First-principles data

Crystal; Symmetry; Case; Theory; Remark; Result; experiment
Cu2CdSnSTe3; Cm; -; r²SCAN; -; energy of formation -0.32 eV/atom; -
MnFe2Ni8; C2/m; -; MEAM (force field); -; bulk modulus 179 GPa; -
Sr4PBiO; I4mm; -; GGA-PBEsol; -; "shear modulus (Hill average) 28.39 GPa; Young's modulus (Hill average) 70.22 GPa; elastic constant C11 88.30 GPa; elastic constant C12 27.71 GPa; elastic constant C13 22.88 GPa"; -
InAl5N6; P3m1; -2% (0001) biaxial strain; r²SCAN; -; strain normal to the (0001) plane 1.048 %; -
Ti2Sn2S5Se3; P3m1; -; HSE06+D3; -; calculated smallest direct gap 0.937 eV; -
HfTi2Cr2N5; R3m; -2.4% (10-10) biaxial strain; SevenNet-0 (machine-learned potential); -; "energy relative to the unstrained cell 8.689 meV/atom; mean in-plane stress, positive in tension -5.902 GPa"; -
La12Zn3Al; P4/mmm; -; r2SCAN+SOC; -; volume 30.5 Å³/atom; -
InGa2Al4P7; Imm2; -; evGW@r2SCAN; -; calculated band gap 2.07 eV; -
FeCo3Ni4; Immm; +1.6% (100) biaxial strain, out-of-plane dimension fixed; MACE-MPA-0 (machine-learned potential); -; "energy relative to the unstrained cell 7.136 meV/atom; mean in-plane stress, positive in tension 6.174 GPa"; -
Pb3Ge12Si; R3m; -; PET-MAD-S 1.6 (machine-learned potential); -; bulk modulus 54 GPa; -
Y4Rh3Pt; P4/mmm; +3% (110) biaxial strain, out-of-plane dimension fixed; r²SCAN; -; "density of states within about 0.2 eV of the Fermi level 0.510 states/eV per atom; mean in-plane stress, positive in tension 6.950 GPa"; -
PtNO2F6; Cmmm; -; rev-vdW-DF2; -; volume 12.9 Å³/atom; -
KSmS2; R-3m; -; r²SCAN; -; volume 27.4 Å³/atom; volume 26.78 Å³/atom (293 K, diffraction)
MnFe3Ni12; P4/mmm; fixed MnPd3Ni12 cell; r²SCAN; -; net moment 1.38 μB/atom; -
Sc2Ag2Cu2InSn; P-4m2; -; r²SCAN; doubtful; "transverse speed of sound in a polycrystal 2.094 km/s; elastic Debye temperature 268.8 K"; -
SrPd2AsP3; Imm2; -1.6% (010) biaxial strain; r²SCAN; -; "longest distance from As to its first shell of neighbours 2.479 Å; strain normal to the (010) plane 0.982 %"; -